Computed values

| Formula | Space group | System | Functional | Remark | Result | observed |
|---|---|---|---|---|---|---|
| hcp Cu | P63/mmc | +2% biaxial strain in the (0001) plane | PET-OMAD-S (machine-learned potential) | - | energy relative to the unstrained cell 7.723 meV/atom; mean in-plane stress, positive in tension 5.079 GPa | - |
| InB5As2Sb4 | P3m1, #156 | - | PET-MAD-S 1.6 (machine-learned potential) | without LO-TO splitting | top optical phonon 639 cm⁻¹ | - |
| ordered Cd0.5Zn0.5S | P3m1, #156 | under biaxial strain of +1% in the (10-10) plane | vdW-DF-C09 | - | volume 22.5 Å³ per atom | - |
| KGdIr2S6 | P4/mmm, #123 | - | DFT (r2SCAN) | doubtful: the run may have ended in a false, metastable or unconverged electronic or spin state | density of states within about 0.2 eV of the Fermi level 0.645 states/eV per atom; spin polarisation near the Fermi level -11.64 % | - |
| wurtzite CdO | P6_3mc, #186 | - | DFT (PBEsol) | - | volume 16.2 Å³ per atom | CdO (Fm-3m): volume 12.95 Å³/atom (diffraction) |
| Ti3Nb2Ru5 | P2/m, #10 | under uniaxial strain of -0.8% in the [100] direction | DFT (PBEsol) | - | calculated band gap 0.00 eV | - |
| Hg4SSeTe2 | P3m1 | - | DFT (r2SCAN) | - | lattice constant a 4.471 Å; lattice constant c 29.29 Å; density 7.655 g/cm³; mean distance to the nearest neighbour 2.704 Å | - |
| 2H-SiC | P6_3mc, #186 | - | optB88-vdW | doubtful: it includes the strain energy of another functional's geometry | energy relative to the R3m structure 6.83 meV/atom | - |
| TlBiSe2 | R-3m, #166 | +2.4% biaxial strain in (0001), no Poisson relaxation | DFT (PBEsol) | - | energy relative to the unstrained cell 9.839 meV/atom; mean in-plane stress, positive in tension 2.205 GPa | - |
| Al3As2PO12 | C2, #5 | under uniaxial strain of +0.8% in the [001] direction | CHGNet 0.3.0 (machine-learned potential) | - | energy relative to the unstrained cell 0.136 meV/atom; uniaxial stress, positive in tension 0.380 GPa | - |
| gamma-GaSe | R3m | +2.4% biaxial strain in the (0001) plane | DFT-LDA | - | lowest optical phonon at the zone centre (negative if imaginary) 57.20 cm⁻¹ | - |
| ordered InP0.5Sb0.5 | R3m, #160 | - | DFT (PBEsol) | - | volume 29.6 Å³ per atom | - |
| NbBi | I4_1md, #109 | under biaxial strain of +0.8% in the (001) plane | DFT (PBE) | - | lowest optical phonon at the zone centre (negative if imaginary) 81.18 cm⁻¹ | - |
| CaSrNF | R3m, #160 | - | DFT (PBEsol) | - | energy of formation -2.02 eV per atom | - |
| RuNiAl2 | P4/mmm, #123 | under uniaxial strain of -0.5% in the [100] direction | DFT (PBEsol) | - | lowest optical phonon at the zone centre (negative if imaginary) 167.6 cm⁻¹ | - |
| YScO3 | P3m1, #156 | 4.5 GPa | WC | - | calculated smallest direct gap 4.084 eV | - |
| antiperovskite Sc3InN | Pm-3m | -3% biaxial strain in the (001) plane | PET-MAD-S 1.6 (machine-learned potential) | - | volume 17.0 Å³ per atom | unstrained Sc3InN (Pm-3m): volume 17.60 Å³/atom (diffraction) |
| Cd2Hg2SeSTe2 | Pmm2 | -2.25% biaxial strain in the (010) plane, other dimensions held | DFT (PBEsol) | - | energy relative to the unstrained cell 11.45 meV/atom; mean in-plane stress, positive in tension -2.691 GPa | - |
| CdCoO2 | Pmmm, #47 | 4.5 GPa | SevenNet-l3i5 (machine-learned potential) | - | volume 11.7 Å³ per atom | - |
| ordered AlP0.5As0.5 | Cm, #8 | - | SCAN | doubtful: it includes the strain energy of another functional's geometry | energy relative to the Cc structure 0.57 meV/atom | - |
| ordered Ca3Si0.5Ge0.5O | Imm2, #44 | under uniaxial strain of +1.6% in the [100] direction | MACE-MPA-0 (machine-learned potential) | - | volume 21.8 Å³ per atom | - |
| Mn2PbNb2O9 | Cmc21 | - | PBE+U | - | lattice constant a 24.14 Å; lattice constant b 5.663 Å; lattice constant c 5.560 Å | - |
| Sr2TiRuO6 | P4/mmm, #123 | under biaxial strain of -1.2% in the (100) plane | DFT (PBEsol) | - | net moment 0.05 μB per atom | - |
| BiSbO4 | Cmmm, #65 | in the unit cell of BiVO4 | DFT (r2SCAN) | - | mean distance to the nearest neighbour 1.984 Å; mean distance from the Sb site to its 6 nearest neighbours 1.965 Å | - |
| Ti10Co3Sb3 | P-62m, #189 | - | DFT (PBE) | - | energy of formation -0.29 eV per atom | - |
| NiPdRh4S8 | F-43m | - | DFT (PBEsol) | - | calculated band gap 0.00 eV | - |
| CuPt-ordered GaP0.5As0.5 | R3m, #160 | under uniaxial strain of +1.5% in the [11-20] direction | DFT (PBEsol) | - | energy relative to the unstrained cell 1.777 meV/atom; uniaxial stress, positive in tension 1.743 GPa | - |
| ordered Ge0.25Si0.75 | P-4m2, #115 | under biaxial strain of +3.6% in the (100) plane | Tersoff (force field) | - | volume 21.7 Å³ per atom | - |
| Pr2FeGa8 | P4/mmm | - | DFT (PBE) | - | lattice constant a 4.335 Å; lattice constant c 11.54 Å | - |
| ordered Ta0.25Nb0.75N | P-6m2, #187 | - | DFT (PBE) | - | density of states within about 0.2 eV of the Fermi level 0.094 states/eV per atom | - |
| ordered TiGe0.25Si1.75 | C2, #5 | under uniaxial strain of +3% in the [001] direction | PET-OMat-S (machine-learned potential) | - | energy relative to the unstrained cell 10.09 meV/atom; uniaxial stress, positive in tension 7.233 GPa | - |
| MgCu3O4 | P4mm, #99 | - | DFT-LDA | - | density of states within about 0.2 eV of the Fermi level 0.393 states/eV per atom | - |